DFT results

crystal  symmetry  system  method  remark  result  expt.
NbVO₅  #62  -  r2SCANh  -  calculated widest band gap in the vicinity of the Fermi level 3.083 eV; calculated energy separation between the highest filled and lowest empty states 3.083 eV  -
Be₂Zn₅S₄Se₃  #160  -  DFT-HSE06  -  calculated widest band gap in the vicinity of the Fermi level 3.050 eV; calculated energy separation between the highest filled and lowest empty states 3.050 eV  -
ordered Sc₀.₈₇₅In₀.₁₂₅N  #47  neutral V_N (site 2 of 5), supercell size: 32 atoms  DFT-HSE06  -  calculated widest band gap in the vicinity of the Fermi level 0.619 eV; calculated energy separation between the highest filled and lowest empty states 0.000 eV  -
MnCd₁₅As₃₂  #23  -  DFT-r2SCAN  -  calculated widest band gap in the vicinity of the Fermi level 0.598 eV; calculated energy separation between the highest filled and lowest empty states 0.598 eV  -
AgCd₂GaS₄  #121  -  DFT-r2SCAN  -  calculated widest band gap in the vicinity of the Fermi level 1.452 eV; calculated energy separation between the highest filled and lowest empty states 1.452 eV  AgCd2GaS4 (Pmn21): band gap = 2.15 eV (300 K)
Na₂NiVF₇  #74  neutral v_Na (site 1 of 2), supercell size: 44 atoms  DFT-HSE06  not the ground state; doubtful  calculated widest band gap in the vicinity of the Fermi level 1.204 eV  -
ordered PbSe₀.₆Te₀.₄  #71  -  optB86b-vdW  -  calculated widest band gap in the vicinity of the Fermi level 0.387 eV; calculated energy separation between the highest filled and lowest empty states 0.387 eV  -
Ba4NiO6  R-3c  -  DFT-PBEsol  -  calculated widest band gap in the vicinity of the Fermi level 0.760 eV; calculated energy separation between the highest filled and lowest empty states 0.760 eV  -
Cd₃Hg₃S₄Se₂  #156  -  DFT-HSE06  doubtful  calculated widest band gap in the vicinity of the Fermi level 0.680 eV  -
Sn2Ge5Se3Te4  P1  neutral Te-on-Sn antisite (next to 1 Se and 5 Te), 28-atom cell  PBE0  -  calculated widest band gap in the vicinity of the Fermi level 0.504 eV; calculated energy separation between the highest filled and lowest empty states 0.504 eV  -
Rb₂CuVS₄  #70  Sn_V, 1 of 4 replaced  HISS  -  calculated widest band gap in the vicinity of the Fermi level 1.490 eV; calculated energy separation between the highest filled and lowest empty states 1.235 eV; cell spin magnetic moment 1 Bohr magnetons; largest on-site spin moment 0.456 Bohr magnetons  -
Na₄TlI₅  #71  Cd_Na (site 1 of 2), 1 of 12 replaced  DFT-HSE06  -  calculated widest band gap in the vicinity of the Fermi level 1.543 eV; calculated energy separation between the highest filled and lowest empty states 0.903 eV; cell spin magnetic moment 1 Bohr magnetons; largest on-site spin moment 0.483 Bohr magnetons  -
In3Ga2AlAs6  Pm  Pb substituting for Al, 1 in 4  DFT-HSE06  -  calculated widest band gap in the vicinity of the Fermi level 0.488 eV; calculated energy separation between the highest filled and lowest empty states 0.000 eV  -
wolframite-type MgWO₄  #13  Sr_W, 1 of 8 replaced  DFT-r2SCAN  doubtful  calculated widest band gap in the vicinity of the Fermi level 1.729 eV  undoped MgWO4 (wolframite, monoclinic, P2/c): band gap = 4.06 eV
KBiSSe  #160  neutral V_Se, supercell size: 28 atoms  DFT-PBEsol  -  calculated widest band gap in the vicinity of the Fermi level 0.989 eV; calculated energy separation between the highest filled and lowest empty states 0.989 eV  -
cheremnykhite (Pb₃Zn₃V₂TeO₁₄)  -  Sb_Pb, 1 of 6 replaced  DFT-HSE06  -  calculated widest band gap in the vicinity of the Fermi level 2.206 eV; calculated energy separation between the highest filled and lowest empty states 1.445 eV; cell spin magnetic moment 1 Bohr magnetons; largest on-site spin moment 0.153 Bohr magnetons  undoped Pb3Zn3V2TeO14 (trigonal, P321): band gap = 3.68 eV